With DFT-HSE06, we obtain for trigonal Al4As5B2P [P3m1] a formation energy per atom of -0.3 eV/atom. With BEEF-vdW, we obtain for rhombohedral MnO8V3Zn2 [R-3m] (biaxially strained by +1.5% in the (0001) plane) a calculated band gap Eg of 0.0 eV. Calculations on monoclinic BiLi5O5 [C2/m] with MACE-MPA-0 (machine-learned potential) yield a wavenumber of the lowest-lying optical phonon at the Brillouin zone centre (negative if imaginary) of 82.24 cm-1. With DFT-PBEsol, we obtain for rhombohedral Co8Mn4SiSn3 [R-3m] a formation energy per atom of -0.2 eV/atom. Calculations on triclinic C3Ge2Si2Sn [P1] (biaxially strained by -2.4% in the (001) plane) with DFT-HSE06 yield a calculated lowest direct band-gap energy E_dir of 0.704 eV, an elastic strain energy of 15.05 meV/atom and a direction-averaged in-plane stress σip (positive for tension) of -7.256 GPa. With DFT (LDA), we obtain for trigonal HfSe6SnZr [P3m1] (remark: doubtful: it includes the strain energy of another functional's geometry) a formation energy per atom of -0.8 eV/atom. With DFT-PBEsol, we obtain for tetragonal Fe3PdPt2 [P4/mmm] (parallel magnetic moments) a total magnetic moment per atom of 1.6 μB/atom. Calculations on tetragonal MnPd6Zr [P4/mmm] (in the TaMnPd6 lattice) with DFT-PBEsol yield a c13 of 181.8 GPa, a c33 of 272.1 GPa, a c44 of 119.8 GPa, a highest spin magnetic moment among all atomic sites of 3.904 μB, a νH of 0.333 and an aggregate compressional wave velocity VP of 5.325 km s⁻¹. Calculations on monoclinic AsNb2Ni [P2_1/m] with DFT-PBEsol yield a density of states within about 0.2 eV of the Fermi energy of 0.632 states/eV per atom, an isotropic shear modulus μ (Hill approximation) of 95.07 GPa, a polycrystalline Young's modulus (Hill) of 248.0 GPa, a νH of 0.304, an aggregate compressional wave velocity VP of 6.200 km s⁻¹ and an aggregate shear-wave velocity VS of 3.288 km s⁻¹. With DFT-PBEsol, we obtain for orthorhombic Al2FeSc [Cmcm] (spin polarisation off) a V/N of 16 Å^3/atom. With DFT-r2SCAN, we obtain for orthorhombic Cu2HgS2Se2Si [Fmm2] a V/N of 21 Å^3/atom. Measurements on unstrained Mo2N (phase not stated) find a band gap of 0 eV (a metal, no gap). Calculations on tetragonal dimolybdenum nitride [P4_2/mnm] (in the V2N lattice) with r2SCAN-L yield a calculated band gap Eg of 0.0 eV. With DFT (LDA), we obtain for cubic Bi4Cd3Cu4Pb [P-43m] a density of states within about 0.4 eV of the Fermi energy of 0.320 states/eV per atom. Calculations on tetragonal CdCs2Sb2Sr [P-4m2] with DFT (LDA) (remark: doubtful: it includes the strain energy of another functional's geometry) yield a formation energy per atom of -0.6 eV/atom. Calculations on cubic Ni4ScZn [F-43m] (biaxially strained by -0.75% in the (001) plane) with MACE-MPA-0 (machine-learned potential) yield an elastic strain energy of 0.906 meV/atom and a direction-averaged in-plane stress σip (positive for tension) of -1.509 GPa. With SOGGA, we obtain for tetragonal GaTa2 [I4/mmm] a c13 of 127.3 GPa, a c33 of 337.7 GPa, a c44 of 101.9 GPa and a νH of 0.308. Calculations on orthorhombic CuO2Zn [Pmmn] with MACE-MPA-0 (machine-learned potential) yield a formation energy per atom of -0.9 eV/atom. With PET-OMat-S+D3(BJ) (machine-learned potential), we obtain for triclinic C20H10N2 [P-1] a wavenumber of the lowest-lying optical phonon at the Brillouin zone centre (negative if imaginary) of 53.09 cm-1. With r2SCAN+rVV10, we obtain for trigonal Hf4Se5Te5Ti [P3m1] (+1.5% [1-100] uniaxial strain) a density of states within about 0.4 eV of the Fermi energy of 0.267 states/eV per atom, an elastic strain energy of 1.324 meV/atom and a σ (uniaxial, tension positive) of 1.204 GPa. Experimentally, unstrained Cl5Cs2Tl (Pnma) has a volume of 32.49 Å³/atom (diffraction). Calculations on tetragonal Cl5Cs2Tl [I4mm] (-1.5% [110] uniaxial strain) with r2SCAN0 yield a V/N of 37 Å^3/atom. Calculations on monoclinic Ba2InIrO6 [C2/m] with DFT-PBEsol yield a total magnetic moment per atom of 0.2 μB/atom. With MACE-MPA-0 (machine-learned potential), we obtain for orthorhombic cobalt digermanide [Cmce] (biaxially strained by +1.5% in the (100) plane) an elastic strain energy of 4.723 meV/atom and a direction-averaged in-plane stress σip (positive for tension) of 3.346 GPa. With DFT (LDA), we obtain for cubic FeMnMoZn [F-43m] a density of states within about 0.2 eV of the Fermi energy of 1.025 states/eV per atom, a mean carrier speed at the Fermi energy of 1.913 10⁵ m/s, a spin polarisation in the vicinity of the Fermi level of -58.84 %, a highest spin magnetic moment among all atomic sites of 0.514 μB, an E_MAE (easy axis > 0) of 0.000 meV/atom and a MAE density (easy axis if positive) of 0.000 MJ/m³. With CAM-B3LYP, we obtain for monoclinic Bi4LiO14Sb3 [C2/c] a calculated band gap Eg of 6.5 eV.